1. orthorhombic AuRb<sub>2</sub>CsF<sub>4</sub> (Imm2): DFT-PBEsol mean atomic volume 21.6 Å3/atom
2. rhombohedral ordered Sn<sub>0.5</sub>Ge<sub>1.5</sub>SiN<sub>4</sub> (R-3m): MS0 mean atomic volume 9.9 Å3/atom
3. tetragonal ZnNaRbO<sub>2</sub> (I4mm): hybrid DFT (HSE06) mean atomic volume 20.2 Å3/atom
4. tetragonal ZnPd<sub>6</sub>Hf (P4/mmm): r2SCAN+SOC mean atomic volume 15.2 Å3/atom
5. Al5P4Sb (I-4): PET-OMat-S (machine-learned potential) mean atomic volume 22.4 Å3/atom
6. cubic Fe<sub>4</sub>ZrMg (F-43m): DFT (r2SCAN) mean atomic volume 14.4 Å3/atom
7. Y2Ti3MnAl4C2 (Fmmm): r2SCAN+rVV10 (remark: not the ground state) mean atomic volume 16.7 Å3/atom
8. WNb2Rh3 (P4/mmm): hybrid DFT (HSE06) mean atomic volume 15.1 Å3/atom
9. WPdNi2 (I-4m2): EAM (force field) mean atomic volume 13.3 Å3/atom
10. tetrataenite (FeNi), +0.5% isotropic strain within the (110) plane: EAM (force field) mean atomic volume 10.4 Å3/atom [experimental value: unstrained FeNi (P4/mmm): volume 11.49 Å³/atom (diffraction)]
11. CdMgZnSSe2 (Cc), +1.5% uniaxial strain along [010]: DFT-PBEsol mean atomic volume 24.4 Å3/atom
12. tetragonal HfFe<sub>4</sub>Si<sub>3</sub> (P4/mmm), -3% isotropic strain within the (001) plane: SCAN mean atomic volume 10.8 Å3/atom